[DFT (PBEsol)] orthorhombic CsCoS2 (space group Immm): V/N = 25.8 Å³/atom
[DFT-LDA] NaGeO6I (space group P312): V/N = 12.4 Å³/atom
[PET-OMat-S (machine-learned potential)] orthorhombic Li2SnGeTe4 (space group Fmm2): V/N = 32.0 Å³/atom
[DFT-LDA] tetragonal silver zinc tin sulfide (Ag2ZnSnS4) (space group I-42m): V/N = 21.9 Å³/atom
[PET-MAD-S 1.6 (machine-learned potential)] orthorhombic Hg2Tl4Cl3F (space group C222): V/N = 33.5 Å³/atom
[vdW-DF2] tetragonal LiCuAl2Se4 (space group I-4): V/N = 24.3 Å³/atom
[HISS+SOC] tetragonal Ca2AuMg (space group P4/mmm): V/N = 26.9 Å³/atom
[DFT (PBEsol)] tetragonal indium arsenate (InAsO4) (space group I4_1/amd): V/N = 12.2 Å³/atom
[r2SCAN-L] tetragonal MgYZn2Ga (space group I-4m2): V/N = 19.1 Å³/atom
[DFT (PBEsol)] rhombohedral Ba3NiO4 (space group R-3c): V/N = 17.8 Å³/atom
[PET-OMat-S (machine-learned potential)] Ba2CaMgZn2Se6 (space group C2/m): V/N = 27.3 Å³/atom
[DFT (PBEsol)] orthorhombic GeHfO4 (space group Cmmm): V/N = 11.0 Å³/atom [experiment: GeHfO4 (I41/a): volume 10.34 Å³/atom (diffraction)]
[DFT-LDA] monoclinic Sr2CaNi3Si6 (space group C2/m): V/N = 17.5 Å³/atom
[rev-vdW-DF2] cubic aluminum monoselenide (AlSe) (space group Fm-3m): V/N = 20.3 Å³/atom
[MACE-MPA-0 (machine-learned potential)] tetragonal zinc orthostannate (Zn2SnO4) (space group I4_1/amd), at 9 GPa: V/N = 10.5 Å³/atom
[r2SCAN meta-GGA] monoclinic Sr6Ag3AlSn2 (space group C2): V/N = 33.2 Å³/atom
[r2SCAN meta-GGA] A-type yttrium oxide, at 8 GPa: V/N = 12.9 Å³/atom [experiment: Y2O3 (Ia-3) at ambient pressure: volume 14.87 Å³/atom (diffraction)]
[PET-MAD-S 1.6 (machine-learned potential)] InNbO4 (space group Pnc2): V/N = 12.1 Å³/atom [experiment: InNbO4 (P2/c): volume 11.96 Å³/atom (diffraction)]
[r2SCAN meta-GGA] tetragonal Hf2O (space group P4_2/mnm): V/N = 15.4 Å³/atom
[r2SCAN meta-GGA] InB3N4 (space group Cm): V/N = 8.7 Å³/atom
[MACE-MPA-0 (machine-learned potential)] Be3N2 (space group P63/mmc): V/N = 6.7 Å³/atom [experiment: Be3N2 (Ia-3): volume 6.75 Å³/atom (diffraction)]
[vdW-DF-cx] cubic MgNbCu4 (space group F-43m): V/N = 13.6 Å³/atom
[r2SCAN meta-GGA] Rb2TeO3 (space group P321): V/N = 23.0 Å³/atom [experiment: Rb2TeO3 (C2/m): volume 22.73 Å³/atom (diffraction)]
[HSE03] tetragonal TaTiHf4Si4 (space group P4/m): V/N = 17.2 Å³/atom
[r2SCAN meta-GGA] monoclinic lanthanum monogermanide (LaGe) (space group P2_1/m): V/N = 27.1 Å³/atom [experiment: LaGe (Cmcm): volume 26.46 Å³/atom (diffraction)]
[r2SCAN+SOC] cubic LuWF6 (space group Fm-3m): V/N = 18.2 Å³/atom
[r2SCAN meta-GGA] InGa2Te2 (space group Cm): V/N = 26.8 Å³/atom
[r2SCAN meta-GGA] rhombohedral Hg3ZnSe2Te2 (space group R3m): V/N = 30.7 Å³/atom
[GFN1-xTB (tight binding)] monoclinic ordered Sn0.375Ge0.625 (space group Cm): V/N = 27.2 Å³/atom
[DFT-LDA] orthorhombic BaSrCa2Sn2 (space group Pmn2_1): V/N = 33.9 Å³/atom
[MACE-MPA-0+D3(BJ) (machine-learned potential)] tetragonal barium thioaluminate (BaAl2S4) (space group I422): V/N = 24.9 Å³/atom
[DFT (PBEsol)] AgRhCo4Al6 (space group I4/mmm): V/N = 12.3 Å³/atom